Computed values

Formula; Space group; Method; Result; measured
MgFe2Ir4Al; P4/mmm; DFT-r2SCAN; volume 13.7 Å³ per atom; -
LiCuHf₂N₂Se₂; P2/m; DFT-HSE06; formation energy -1.34 eV per atom; -
SnSe₂; I4₁/acd; r2SCAN+rVV10; "density 5.08 g/cm³; energy above competing phases 71 meV/atom; cohesive energy 3.33 eV/atom"; "SnSe2 (P-3m1): cohesive energy 3.03 eV per atom (heats of formation); SnSe2 (trigonal, P-3m1): density 6.01 g/cm³"
Al2Se3; Cc; DFT-r2SCAN; computed band gap 2.60 eV; band gap 3.1 eV